DFT results

crystal, space group, case, method, remark, volume [Å³/atom], experiment
hafnon (HfSiO4), -, -1.5% uniaxial strain along [110], PET-OMAD-S (machine-learned potential), -, 10.7, unstrained HfSiO4 (I41/amd): volume 10.73 Å³/atom (diffraction)
CTe2, Cmce, at 4 GPa, HSE06+D3(BJ), -, 22.0, -
Ti4InP3, P6_3/mmc, -, r²SCAN, -, 16.9, -
SnAsSe2, P21/m, -, GGA-PBEsol, -, 24.4, -
cubic CaSiO3 perovskite, -, -2.25% biaxial strain in the (001) plane, AM05, -, 8.9, unstrained CaSiO3 (P-1): volume 12.56 Å³/atom (diffraction)
FeCo3Ge, Cmcm, -, GGA-PBEsol, -, 11.1, -
CaPdP, P6_3/mmc, -1% biaxial strain in the (10-10) plane, r²SCAN, -, 19.7, -
InGaSSe, Pmn21, -2% biaxial strain in the (001) plane, DFT-LDA, doubtful: it relaxed to a cell whose proportions differ from the given one's by over 8%, 21.4, -
Pt5Al3, Pbam, -, HSE03, -, 14.5, -
Ag3POSe3, Cm, -, r²SCAN, -, 22.8, -
AuGeSb, F-43m, -, GGA-PBEsol, -, 22.9, -
Mg3HfAu4, P4/mmm, -, GGA-PBEsol, -, 17.7, -
InAlN2, Pca2_1, -, GGA-PBEsol, -, 12.7, -
Cs2TeCl4Br2, I4/mmm, -, HSE, -, 35.9, -
HfNAt, Pmmn, -, vdW-DF2, -, 27.2, -
V5Ge3, P6_3/mcm, -1.5% biaxial strain in the (0001) plane, CHGNet 0.3.0 (machine-learned potential), -, 13.9, unstrained V5Ge3 (P63/mcm): volume 14.23 Å³/atom (diffraction)